Simulation summary

Calculations on the anatase-type SnO2 (001) surface (15.6 Å thick film) with DFT-HSE06 (remark: doubtful: the step to a band edge, which was taken from another method's bands, may not hold here) yield a calculated energy gap of 1.22 eV. Experiment gives bulk SnO2 (phase not stated) a band gap of 3.6 eV (bulk, approximate). With RPBE, we obtain for a two-dimensional structure of Sb2S3 a calculated energy gap of 1.32 eV. With HSE06@PBE, we obtain for the PbFCl-type LaOCl (100) surface (10.3 Å thick film) a calculated energy gap of 6.08 eV. Calculations on a (001)-oriented film of TaAl12 intermetallic (roughly 8 angstroms thick) with PW91 yield a calculated energy gap of 0.00 eV. Calculations on a (110) film of GaN (about 8 Å thick) with DFT-PBE yield a calculated energy gap of 1.40 eV. With DFT-PBE, we obtain for a (010)-oriented film of titanium platinum silicide TiPtSi2 (thickness ≈ 13 Å, indices referred to the ordered cell, Ni substituted for the outermost Pt) a calculated energy gap of 0.00 eV. With DFT-r2SCAN, we obtain for the (10-10) facet of fully lithiated graphite (LiC6) (11.2 Å thick film) a calculated energy gap of 0.00 eV. In experiments on bulk LiC6 (P6/mmm), the band gap is 0 eV (a metal, no gap). Calculations on a two-dimensional structure of platinum oxide PtO2 (P63mc) (4 layers thick) with vdW-DF-cx yield a calculated energy gap of 1.33 eV. As measured, PtO2 (P-3m1) has a band gap of 1.8 eV (nanostructure, quoted from Jin et al.). With DFT-PBE, we obtain for orthorhombic FeTe2 (remark: doubtful: the gap is so narrow that the bands may be crossed or inverted) a calculated energy gap of 0.09 eV. In the lab, it shows a band gap of 0.92 eV (thermal gap). With DFT-PBEsol, we obtain for the (110) facet of tungsten arsenide WAs (I41md) (5.9 Å thick film) a calculated energy gap of 0.00 eV. With PBE+D3(BJ), we obtain for a sheet of hexagonal GaTe (P63/mmc) (2 layers) a calculated energy gap of 0.82 eV. In the lab, GaTe (P63/mmc) shows a smallest direct gap of 1.45 eV (film, optical transmission). With DFT-HSE06, we obtain for the (11-20) facet of scandium copper gallium oxide ScCu2GaO4 (P-3m1) (4.6 Å thick film) a calculated energy gap of 2.14 eV. Calculations on the aluminum fluoride AlF3 (R-3m) with LAK yield a calculated energy gap of 8.32 eV. When AlF3 (R-3c) is measured, the band gap is 11.0 eV (approximate value). Calculations on the (110) facet of magnesium vanadium oxide MgV2O6 (C2/m) (12.7 Å thick film) with PBE0 yield a calculated energy gap of 4.77 eV. With PW91, we obtain for the Pb3Ge2Si (11-20) surface (P3m1) (4.5 Å thick film) a calculated energy gap of 0.38 eV. With HSE06@PBE, we obtain for a two-dimensional structure of MoSeTe (R3m) (3 layers thick) a calculated energy gap of 0.57 eV.